tetragonal Pb6ZnBa (P4/mmm)
functional: PET-MAD-S 1.6 (machine-learned potential)
ΔHf: -0.17 eV per atom

CaNi2AlIn (I-4m2)
functional: r2SCAN meta-GGA
mean density of states in a window of roughly ±0.2 eV centred on EF: 0.571 states/eV per atom

PbSnSeTe (Pmm2), +1.2% biaxial strain in the (001) plane
functional: r2SCAN meta-GGA
energy relative to the unstrained structure: 2.285 meV per atom
average in-plane stress (tensile positive): 0.998 GPa

tetragonal barium iron tantalate (P4/mmm)
functional: r2SCAN meta-GGA
remark: not the ground state; doubtful: the k-mesh, or the interpolation on it, may be too coarse
magnetic moment per atom: 0.47 Bohr magnetons per atom

Rb2BaZn2S4 (C2/m)
functional: DFT (PBEsol)
GH: 14.32 GPa
VRH Young's modulus: 35.47 GPa
Poisson's ratio (Voigt–Reuss–Hill average): 0.238
polycrystalline longitudinal elastic wave velocity vl: 3.349 km/s
transverse sound velocity vt of the polycrystalline aggregate: 1.963 km/s

orthorhombic WCrB8 (Pmn21)
functional: HSE06 hybrid DFT
mean density of states in a window of roughly ±0.4 eV centred on EF: 0.083 states/eV per atom

La4InSnGe4 (P4/m)
functional: optPBE-vdW
ΔHf: -0.79 eV per atom

NiAs-type niobium monosulfide, under an applied pressure of 5 GPa
functional: DFT-LDA
mean density of states in a window of roughly ±0.2 eV centred on EF: 0.623 states/eV per atom
⟨vF⟩: 5.405 10⁵ m/s

Mg4ZnS5 (R3m)
functional: PET-OMAD-S (machine-learned potential)
GH: 19.30 GPa
VRH Young's modulus: 52.19 GPa
second-order elastic constant C11: 90.90 GPa
second-order elastic constant C12: 45.08 GPa
second-order elastic constant C13: 39.86 GPa
second-order elastic constant C33: 99.43 GPa

orthorhombic GeSb2S2Te2 (Imm2)
functional: r2SCAN meta-GGA
calculated band gap: 0.00 eV

trigonal Mn2CaSb2 (P-3m1)
functional: DFT-LDA
remark: not the ground state
mean density of states in a window of roughly ±0.2 eV centred on EF: 1.125 states/eV per atom
spin polarization ratio near the Fermi energy: -35.23 %
largest local magnetic moment (spin contribution): 2.662 μB
magnetocrystalline anisotropy energy (positive for an easy axis): -0.188 meV per atom
K_MCA (> 0 for an easy axis): -1.312 MJ/m³
orbital contribution to the magnetic moment of the most magnetic element: 0.056 μB
expt.: ordered moment 3.4 μB (for Mn, neutron diffraction)

FeMnNi3 (Cmcm), at 10 GPa
functional: TM
magnetic moment per atom: 1.66 Bohr magnetons per atom

monoclinic ordered Sn0.5Ge0.5C2 (Cm)
functional: PET-OMAD-S (machine-learned potential)
lowest zone-centre optic mode frequency (negative when imaginary): 83.79 cm^-1

rhombohedral Co3Mo (R-3m)
functional: PBEsol+DMFT
largest paramagnetic-state d-shell local moment at long times: 0.270 μB
maximum short-time (τ = 0) d-shell moment: 1.773 μB
mass enhancement factor: 1.537

monoclinic sodium antimony disulfide (C2/c), starting from the C2/c structure
functional: r2SCAN meta-GGA
calculated minimum direct band gap: 1.177 eV
expt.: NaSbS2 (alloy, Fm-3m): smallest direct gap 2.0 eV (film, optical absorption)

orthorhombic ordered In0.2Al0.8As0.2Sb0.8 (Imm2)
functional: PET-OMAD-S (machine-learned potential)
elastic-constant Debye temperature TD: 264.4 K

rhombohedral ordered ScIn0.5Ga0.5O3 (R3)
functional: DFT (PBEsol)
mean atomic volume: 11.4 Å3/atom

monoclinic CdAg2Cl4 (C2/m)
functional: HSE06 hybrid DFT
remark: doubtful
hole conductivity effective mass (directional harmonic mean): 3.608 m₀

tetragonal Ir2ZrSiGe (I4mm)
functional: r2SCAN meta-GGA
ΔHf: -0.79 eV per atom

BaPbF6 (R-3)
functional: r2SCAN+D3(BJ)
average electron effective mass: 0.81 m₀

rhombohedral Ru3SrBa2O9 (R-3m)
functional: rVV10
mean density of states in a window of roughly ±0.4 eV centred on EF: 0.611 states/eV per atom

trigonal Sb2CuTe4 (P3m1)
functional: DFT-LDA
calculated band gap: 0.00 eV

orthorhombic MoAlN2 (Pmma)
functional: MACE-MPA-0 (machine-learned potential)
mean atomic volume: 9.6 Å3/atom

NaO2I (C2/c)
functional: HSEsol
calculated band gap: 1.92 eV